DFT results

| compound | symmetry | theory | calculated band gap [eV] | lab value |
|---|---|---|---|---|
| KSnAs | P63mc | HSE06 | 0.92 | band gap = 0.65 eV (powder, diffuse reflectance) |
| NaCu11Nb4Te16 | #121 | HSEsol | 1.56 | - |